[HSE12] Zn2SnGeAs4 in Pc, 2 + 2 superlattice (remark: doubtful: a label or description may not fit the structure that was computed): computed band gap = 1.0 eV
[PBE0] CsAuHgTeSe in Pmma, orthorhombic, superlattice with a 2 + 2 repeat: computed band gap = 2.6 eV
[HSE06+D3(BJ)] 1T-platinum(IV) selenide: computed band gap = 0.0 eV; vs lab value: PtSe2 (1T, P-3m1): band gap 0.62 eV (film, bilayer, scanning tunneling spectroscopy)
[HSE06] RhBiS in P213: computed band gap = 1.0 eV
[MS2] CuInSeS in Pmm2, orthorhombic, superlattice with a 1 + 1 repeat (remark: doubtful: the gap is so narrow that the bands may be crossed or inverted): computed band gap = 0.1 eV; vs lab value: CuInSeS (alloy, I-42d): band gap 1.2 eV
[HSE06] Sr2CeZrN4 (strontium cerium zirconium nitride) in P2/m, monoclinic, superlattice with a 1 + 1 repeat: computed band gap = 1.3 eV
[HSE06] Cu5Pt5InPb in Pmmm, 1 + 1 superlattice: computed band gap = 0.0 eV
[LDA] MgZnPN3 in Cm, monoclinic, superlattice with a 2 + 2 repeat: computed band gap = 3.2 eV
[PBEsol] tantalum disilicide in I4/mmm, tetragonal: computed band gap = 0.0 eV; vs lab value: TaSi2 (P6222): band gap 0 eV (a metal, no gap)
[PBEsol] RbCuC2 in P42/mmc: computed band gap = 1.8 eV
[HSE06] SrNiPdGaSi in P4/nmm, tetragonal, superlattice with a 1 + 1 repeat: computed band gap = 0.0 eV
[PBEsol] NaLiTiCrSe4 in P2, monoclinic, superlattice with a 2 + 2 repeat: computed band gap = 0.0 eV
[PBEsol] RuInSn intermetallic in P4/mbm, tetragonal, superlattice with a 1 + 1 repeat: computed band gap = 0.0 eV
[PBEsol] AgCuAlGaSe2Te2 in C2, 1 + 1 superlattice: computed band gap = 0.4 eV
[HSE06] ScNi4Au intermetallic in F-43m, cubic: computed band gap = 0.0 eV
[r2SCAN+D3(BJ)] Sb2S2Te, atomically thin sheet, bilayer, 0° twist, S atop Te: computed band gap = 1.1 eV